Computed values

When Sr3SnSe4 in Pmm2 is calculated with r2SCAN+rVV10 (remark: without LO-TO splitting), the maximum zone-center phonon frequency (no LO-TO splitting) is 169 1/cm.

When szomolnokite (FeSO4·H2O) in C2/c is calculated with r2SCAN+U (remark: without LO-TO splitting), the maximum zone-center phonon frequency (no LO-TO splitting) is 3429 1/cm. Experiment gives it a highest zone-centre phonon of 3391 cm⁻¹ (powder, 295 K, FTIR transmission in KBr).

When LaBi3Ti3O12 in Pc is calculated with r2SCAN (remark: without LO-TO splitting), the maximum zone-center phonon frequency (no LO-TO splitting) is 850 1/cm.

We ran r2SCAN+rVV10 on monoclinic SiOF2 in P21 (remark: without LO-TO splitting) and found that its maximum zone-center phonon frequency (no LO-TO splitting) is 1200 1/cm.

When inverse trirutile Cr2WO6 is calculated with PBEsol+U (remark: without LO-TO splitting), the maximum zone-center phonon frequency (no LO-TO splitting) is 843 1/cm.

We ran r2SCAN+rVV10 on monoclinic SbP2O6F in C2/c (remark: has imaginary modes; without LO-TO splitting) and found that its maximum zone-center phonon frequency (no LO-TO splitting) is 1303 1/cm.

We ran r2SCAN on Li2CdSiO4 in Pmn21 (remark: without LO-TO splitting) and found that its maximum zone-center phonon frequency (no LO-TO splitting) is 932 1/cm.

We ran r2SCAN+rVV10 on orthorhombic (ClO2)GeF5 in C2221 (remark: has imaginary modes; without LO-TO splitting) and found that its maximum zone-center phonon frequency (no LO-TO splitting) is 1367 1/cm.

We ran r2SCAN+rVV10 on BaAu2SiTe4 in I222 (remark: without LO-TO splitting) and found that its maximum zone-center phonon frequency (no LO-TO splitting) is 353 1/cm.

We ran r2SCAN+rVV10 on orthorhombic Cs5Br4Cl in Immm (remark: without LO-TO splitting) and found that its maximum zone-center phonon frequency (no LO-TO splitting) is 123 1/cm.

When rhombohedral BaSrF2 in R-3m is calculated with r2SCAN (remark: without LO-TO splitting), the maximum zone-center phonon frequency (no LO-TO splitting) is 282 1/cm.

When tetragonal Pt5AgSi in P4/mmm is calculated with r2SCAN (remark: without LO-TO splitting), the maximum zone-center phonon frequency (no LO-TO splitting) is 377 1/cm.

When triclinic MoP4O12 in P-1 is calculated with r2SCAN+U (remark: without LO-TO splitting), the maximum zone-center phonon frequency (no LO-TO splitting) is 1348 1/cm.

We ran r2SCAN+U on LuFe2O4 in Pm (remark: without LO-TO splitting) and found that its maximum zone-center phonon frequency (no LO-TO splitting) is 713 1/cm.

When monoclinic GdMoO4Cl in C2/m is calculated with r2SCAN (remark: without LO-TO splitting), the maximum zone-center phonon frequency (no LO-TO splitting) is 963 1/cm.

We ran r2SCAN+rVV10 on orthorhombic Ca2MgSb2 in Cmc21 (remark: without LO-TO splitting) and found that its maximum zone-center phonon frequency (no LO-TO splitting) is 277 1/cm.